compound & symmetry & case & theory & remark & theoretical band gap [eV] & experiment \\
\hline
ordered PbS0.25Se0.25Te0.5(010) surface & #12 & 11.0 Å thick film & DFT-PBEsol & - & 0.2 & - \\
gamma-TiCu(001) surface & - & 5.8 Å thick film & DFT-r2SCAN & - & 0.0 & - \\
ScCdInO4 & #160 & - & DFT (LDA) & - & 1.1 & - \\
berndtite (stannic sulfide) & #164 & - & HSE06@PBE & - & 2.3 & band gap 2.21 eV (CdI2 type, single crystal, 300 K, indirect, allowed transitions, optical absorption) \\
GeBiSbTe4 & Pm & - & DFT-PBE & - & 0.3 & GeBiSbTe4 (trigonal, R-3m): band gap 0.2 eV \\
zirconium diarsenide & #62 & - & DFT-PBEsol & - & 0.0 & - \\
TiFe2Ni3O8 & #12 & - & LDA (VWN) & doubtful & 0.0 & - \\
CsKBi2O6 & Fm-3m & - & r²SCAN+D4 & - & 0.0 & - \\
AuInSn & - & thin (110)-oriented layer, thickness of about 9 Å, with substitution of the outermost In by Bi & PW91 & - & 0.0 & - \\
elemental cadmium & - & thin (111)-oriented layer, thickness of about 13 Å, with substitution of the outermost Cd by Sn & rSCAN & - & 0.0 & - \\
epsilon-Ti2N & P42/mnm & (100) surface, 12.4 Å film & optB86b-vdW & - & 0.0 & - \\
PbFCl-type barium hydride chloride(100) surface & - & 4.4 Å thick film & PBE+D3 & - & 4.0 & - \\
zirconium disulphide & #186 & atomically thin sheet, 3-layer & DFT-PBE & - & 1.0 & bulk ZrS2 (P-3m1): band gap 1.82 eV \\
W2MoSi6(001) surface & #21 & 13.2 Å thick film & HSE06+D3(BJ)-ATM & - & 0.0 & - \\
TiTaSi4(010) surface & #38 & 3.5 Å thick film & DFT (LDA) & - & 0.0 & - \\
CuZn(11-20) surface & #166 & 3.9 Å thick film & DFT-r2SCAN & - & 0.0 & bulk CuZn (Pm-3m): band gap 0 eV (metallic, no gap) \\
WSSe & R3m & sheet, 4 layers & rSCAN & doubtful: the gap is so narrow that the bands may be crossed or inverted & 0.1 & WSSe (R3m): optical gap 1.84 eV (film, 1 layer, photoluminescence band centre) \\
1T-HfS2 & P-3m1 & sheet, 2 layers & LDA (VWN)+SOC & - & 0.9 & bulk HfS2 (P-3m1): band gap 1.9 eV \\
In2GaAl2P5 & R3m & (11-20) surface, 4.0 Å film & DFT (LDA) & - & 2.0 & - \\
CuAu-ordered Al0.5Ga0.5As & #115 & - & DFT-PBE & - & 0.9 & - \\
AlBAsSb & #160 & - & DFT-HSE06 & - & 1.4 & - \\
Al3PSb2(100) surface & #44 & 10.5 Å thick film & PBEsol+D3 & - & 0.6 & - \\
Si2CGe & P3m1 & (11-20) surface, 7.0 Å film & DFT-PBE & doubtful: the gap is so narrow that the bands may be crossed or inverted & 0.1 & - \\
Al2PAs & Pmc21 & - & vdW-DF & - & 1.8 & - \\